DFT results

PbUF7 (space group P-1); r2SCAN+rVV10; heat of formation -3.43 eV per atom
Ti3Co2Ir (space group #123); r2SCAN; saturation magnetization 0.36 T; spin polarization at the Fermi level 67 %
RbNa2BS3 (space group #59); r2SCAN+rVV10; CBM effective mass 1.70 m_e
FeCuZn (space group #107); r2SCAN; absorption cross section per unit volume of a small sphere in water from 400 to 700 nm 23 μm²/μm³; absorption cross section per unit volume of a small sphere in water from 700 to 1350 nm 4.3 μm²/μm³
NaGd3Ti2Sb2O14 (space group #12); r2SCAN; average Bader volume per Na atom 8.0 Å3; average Bader volume per Gd atom 14.4 Å3; average Bader volume per Ti atom 6.8 Å3; average Bader volume per Sb atom 8.8 Å3; average Bader volume per O atom 13.5 Å3
FrLiF2 (space group #15); r2SCAN shifted to the HSE06 gap; direct absorption onset at α = 1 μm⁻¹ 7.73 eV; theoretical absorption onset energy minus bandgap 0.10 eV; direct absorption onset at α = 10 μm⁻¹ 8.74 eV; linear absorption coefficient (direct transitions, 589 nm) 0.00 per μm; ideal solar conversion efficiency of a 0.5 micron thick PV cell without phonon-assisted absorption 0.0 %
BaRhSb2 (space group #63); r2SCAN+rVV10; modulus of rigidity (G) 31.6 GPa; Young's modulus E 82.4 GPa; Poisson's ratio ν 0.30; ρ_calc 7.44 g cm⁻³; bulk modulus (K) 68.9 GPa; universal anisotropy index A^U 0.10
FrSr2Nb3O10 (space group P4/mmm); r2SCAN; occupation n_4d per Nb atom 2.6; occupied Nb 4d band center relative to the valence band maximum -3.51 eV; occupation n_2p per O atom 5.0; occupied O 2p band center relative to the valence band maximum -2.11 eV
Mg6ZrS8 (space group #225); r2SCAN; mean atoms-in-molecules (AIM) charge on Mg 1.71 e; mean atoms-in-molecules (AIM) charge on Zr 2.24 e; mean atoms-in-molecules (AIM) charge on S -1.57 e
Ho2ZrS5 (space group #62); r2SCAN; average Bader volume per Ho atom 14.9 Å3; average Bader volume per Zr atom 12.3 Å3; average Bader volume per S atom 23.8 Å3
Ba3Rh(CN)3 (space group #176); r2SCAN; nearest-neighbour C–N distance 1.23 Å; nearest-neighbour Rh–C distance 1.90 Å; nearest-neighbour Ba–N distance 2.76 Å
Dy(IO3)3·2H2O (space group P-1); r2SCAN+rVV10; volume 12.2 Å³/atom; vs observed: volume 13.26 Å³/atom (293 K, diffraction)